First-principles data

[r2SCAN+D3(BJ)] HfSn3S8 (Cm), neutral S vacancy (site 8 of 8), 24-atom cell: average nearest-neighbor outward relaxation at the defect site = 0.026 Å, largest host-atom relaxation distance = 0.593 Å
[DFT-HSE06] GeSc2Se2Te2 (100) (Imm2, #44), 5.6 Å film: calculated energy gap = 1.11 eV
[DFT (LDA)] W3MoSe6Te2 (P3m1, #156), Sb_Te center (site 2 of 2), 1 in 8 (remark: doubtful): total magnetization of the cell = 0.006 μB, largest on-site spin moment = 0.001 μB
[DFT-PBEsol] Sn2PbSeTe2 (P3m1), (11-20) surface, 6.6 Å film: surface formation energy = 0.44 J/m^2
[WC] Pd3Pt2NiSiGe2 (Pm) (remark: doubtful: it includes the strain energy of another functional's geometry): heat of formation = -0.53 eV atom⁻¹
[rev-vdW-DF2] PtCu2 (100) (I4/mmm, #139), 6.9 Å film: N(E) within ~0.2 eV of E_F = 0.507 states/eV per atom
[DFT-PBEsol] VSiC2 (P3m1, #156): lowest optical phonon frequency at Γ (imaginary shown as negative) = 106.3 cm⁻¹
[DFT-PBE] YTaW4 (F-43m, #216), Zr_Ta center, 1 in 4: N(E) within ~0.4 eV of E_F = 0.537 states/eV per atom
[PET-OMat-S+D3(BJ) (machine-learned potential)] Cd3SSeTe (P3m1, #156): volume per atom = 29.4 Å^3/atom
[DFT-r2SCAN] ThAu2Al2 (P4/nmm), neutral Th vacancy, 30-atom cell: N(E) within ~0.4 eV of E_F = 0.447 states/eV per atom
[PBE+D3] Cs3RbH4 (Pm-3m, #221): bulk modulus K = 9 GPa
[HSE06@PBE] GaAlN2 (11-20) (P3m1, #156), 7.9 Å film: ionization potential = 6.57 eV
[r2SCAN+D3(BJ)-ATM] β-GaS (P63/mmc, #194): volume per atom = 21.7 Å^3/atom [measured: volume = 21.57 Å³/atom (diffraction)]
[HSE06@PBE] YTaO4 (100) (P21, #4), 15.5 Å film: calculated energy gap = 4.85 eV [measured: bulk YTaO4 (phase not stated): optical gap = 5.0 eV (luminescence excitation spectrum)]
[PET-OMat-S+D3(BJ) (machine-learned potential)] BiSI (Pnma, #62), neutral V_I center, 24-atom cell, from the pure elements (remark: doubtful: it relaxed to a cell whose proportions differ from the given one's by over 8%): E_f = 2.18 eV
[DFT-HSE06] W2S3Se (P3m1, #156), vanadium at the W position (site 2 of 4), 25% V: calculated E_gap (HOMO-LUMO) = 0.000 eV, total magnetization of the cell = 0.965 μB, largest on-site spin moment = 1.134 μB
[r2SCAN+D4] Sb4S3Te3 (Cm, #8), sheet, 1 layer (remark: doubtful): electron affinity χ = 4.84 eV
[DFT (LDA)] AgCuF4 (001) (P21/c, #14), 10.6 Å film: workfunction = 6.84 eV
[DFT-PBEsol] In4GaP4As (Cm, #8): calculated minimum direct energy gap = 0.385 eV
[HSE06@PBE] TlBiF4 (P21): calculated maximum bandgap in the neighbourhood of the Fermi energy = 4.771 eV, calculated E_gap (HOMO-LUMO) = 4.771 eV
[DFT-PBEsol] corundum-type In2O3 (0001), 9.7 Å film: surface formation energy = 1.20 J/m^2
[DFT-PBE] cubic Na3SbS4: one-third of the trace of the high-frequency dielectric tensor = 4.733, n_∞ (orientational average) = 2.176, birefringence n_∥ − n_⊥ relative to the optic axis = 0.000
[DFT-PBE] BaNi2P2 (I4/mmm), (101) surface, 3.8 Å film: surface formation energy = 0.70 J/m^2
[DFT-PBE] Sc2InN3 (P-3m1): a = 3.245 Å, c lattice constant = 15.82 Å